Calculated properties

PdCrAs(101̄0) surface (P6̄2m), 22.4 Å slab by PBEsol => work function 4.6 eV
ordered Li₃As₀.₅Sb₀.₅(112̄0) surface (P6̄m2), 6.7 Å slab by HSE06 => calculated band gap 1.5 eV
B1 YSb by r2SCAN+rVV10 => volume 30 Å³/atom [experiment: volume = 29.28 Å³/atom (diffraction)]
AgTaHf(100) surface (P4/nmm), 13.5 Å slab by r2SCAN+D3(BJ) => work function 3.7 eV
ScGe₂TaO₈ (I4̄m2), chlorine at the oxygen position (site 1 of 2), 1/32 substitution by r2SCAN => net spin moment of the cell 1 μB, largest spin moment on one atom 0.128 μB
Zn₃Be₂SSe₄ (Imm2) by HSE06 => volume 20 Å³/atom
MgIrO4 (P21/c) by MACE-MPA-0 (machine-learned potential) (remark: without LO-TO splitting) => highest zone-center phonon 649 cm-1
In₄Sr₃Ge₂(010) surface (C2/m), 9.2 Å slab by PET-OMAD-S (machine-learned potential) => surface energy 0.7 J/m2